DFT results

We ran HSE06+D3(BJ) on Ga₅N₄ (R3̄m) and found that its computed band gap is 0.00 eV.

When ordered Ga₀.₅Al₀.₅Te (Pnma) is calculated with DFT-LDA, the hole mass (harmonic mean over directions) is 1.005 m_e.

When LuTaP₂ (P6₃/mmc) is calculated with HISS, the lowest optical phonon at the zone centre (negative if imaginary) is 74.37 cm⁻¹.

We ran optB88-vdW on HfPd₂Cu (I4/mmm) and found that its density of states within about 0.2 eV of the Fermi level is 0.386 states/eV per atom and its mean Fermi velocity is 5.369 10⁵ m/s.

When BaRuZnGe₂ (I4̄m2) is calculated with PBEsol+DMFT, the largest lasting moment of a d shell in the paramagnet is 0.158 μB, the largest instantaneous moment of a d shell is 1.475 μB and the mass enhancement of the quasiparticles is 1.115.

When Co₂PtNi₂ (C2/m) is calculated with SevenNet-0 (machine-learned potential), the lowest optical phonon at the zone centre (negative if imaginary) is 125.0 cm⁻¹.

When In₂Al₂P₃As (P4̄m2) (uniaxial ε_[110] = +3%, ε⊥ = 0) is calculated with PET-MAD-S 1.6 (machine-learned potential), the lowest optical phonon at the zone centre (negative if imaginary) is 55.47 cm⁻¹.

When CaLa₂Zn (P4/mmm) (-0.8% biaxial strain parallel to (100)) is calculated with HSE06 hybrid DFT, the lowest optical phonon at the zone centre (negative if imaginary) is 78.69 cm⁻¹.

We ran GGA-PBEsol on Li₂Zn₂AsP (Cm) (+1.2% strain applied along the [100] axis) and found that its volume is 15.6 Å³/atom.

When Rh₂CuAl (P4/mmm) is calculated with HSE06 hybrid DFT (remark: doubtful: differences from other cells or methods may come from unequal k-meshes, smearings or other settings), the lowest optical phonon at the zone centre (negative if imaginary) is 102.3 cm⁻¹.

We ran r2SCAN meta-GGA on Ba4SeTe3 (Cmmm) and found that its lowest optical phonon at the zone centre (negative if imaginary) is 44.76 cm⁻¹, its mean electronic relative permittivity is 5.198 and its long-wavelength refractive index (mean over directions) is 2.280.

When scandium aluminate (P2₁/m) is calculated with GGA-PBEsol, the computed smallest direct gap is 5.032 eV.

When ordered Zn₀.₅Cd₀.₅S (P4̄m2) is calculated with PET-OMAD-S (machine-learned potential), the volume is 21.8 Å³/atom.

When CaSnO3 (Cmcm) is calculated with GGA-PBEsol (remark: without LO-TO splitting), the highest zone-center phonon is 668 cm-1.

We ran DFT-LDA on SrAl₂SiSn (P3m1) and found that its volume is 24.0 Å³/atom.

We ran BEEF-vdW on Nb3Pd (P4/mmm) (remark: doubtful) and found that its density of states within about 0.2 eV of the Fermi level is 1.059 states/eV per atom.

When MoIr₅ (Cmmm) (8 GPa) is calculated with r²SCAN+SOC, the density of states within about 0.2 eV of the Fermi level is 0.673 states/eV per atom.

When Ba₂ZnSi (R3m) is calculated with HSE06 hybrid DFT, the density of states within about 0.2 eV of the Fermi level is 0.594 states/eV per atom, the mean Fermi velocity is 2.829 10⁵ m/s, the shear modulus (Hill average) is 10.88 GPa, the Young's modulus (Hill average) is 27.89 GPa, the elastic constant C11 is 63.14 GPa and the elastic constant C12 is 9.61 GPa.

When InGaS2 (P21/m) is calculated with GGA-PBEsol, the transverse speed of sound in a polycrystal is 1.357 km/s and the elastic Debye temperature is 151.2 K.

We ran HSE06 hybrid DFT on TaCoGe (F4̄3m) and found that its computed band gap is 1.76 eV.

When LaLu₃S₄TeSe (P1) is calculated with GGA-PBEsol, the bulk modulus is 48 GPa.

We ran GGA-PBEsol on MgMn3OTe3 (C2) and found that its highest zone-centre vibration of the computed cell is 422.7 cm⁻¹.

We ran GGA-PBEsol on tellurium trioxide (R3̄c) (-4.5% biaxial strain parallel to (112̄0)) and found that its energy relative to the unstrained cell is 48.69 meV/atom and its mean in-plane stress, positive in tension is -15.96 GPa.

When LiBeP (P6̄m2) is calculated with PET-OMat-S (machine-learned potential) (remark: doubtful: it relaxed to a cell whose proportions differ from the given one's by over 8%; without LO-TO splitting), the highest zone-center phonon is 569 cm-1.

When Na3AuO (Pm-3m) (+1% biaxial strain in the (001) plane) is calculated with r2SCAN meta-GGA, the energy relative to the unstrained cell is 0.798 meV/atom and the mean in-plane stress, positive in tension is 0.834 GPa.

In the lab, unstrained CuO (C2/c) shows an ordered moment of 0.65 μB (for Cu). We ran r2SCAN meta-GGA on copper(II) oxide (Pca2₁) (keeping the SnO lattice) and found that its density of states within about 0.4 eV of the Fermi level is 0.377 states/eV per atom, its spin polarisation near the Fermi level is -47.04 % and its largest spin moment on one atom is 0.540 μB.

We ran r²SCAN+D3(BJ) on Al2SSe2 (C2/m) (remark: doubtful: two programs disagree under rev-vdW-DF2) and found that its electron effective mass is 0.51 m_e.

When GaAl₃As₃Sb (P3m1) (+1.2% biaxial strain parallel to (0001)) is calculated with MS2, the volume is 24.9 Å³/atom.

We ran GGA-PBEsol on Ca₃Ru₂Au (P4/mmm) and found that its lowest optical phonon at the zone centre (negative if imaginary) is 53.61 cm⁻¹.

Measurements on unstrained KTaO3 (Pm-3m) find a highest zone-centre phonon of 543 cm⁻¹ (powder, 300 K, infrared reflectivity). When cubic KTO (-2.4% strain applied along the [001] axis) is calculated with r2SCAN meta-GGA (remark: without LO-TO splitting), the highest zone-center phonon is 607 cm-1.

We ran r2SCAN meta-GGA on Cs₂MgSnTe₄ (I4̄2m) (remark: without LO-TO splitting) and found that its highest zone-center phonon is 247 cm-1.

We ran r²SCAN+rVV10 on NiPtF₆ (R3̄) (-1.5% biaxial strain parallel to (101̄0)) and found that its computed band gap is 2.21 eV.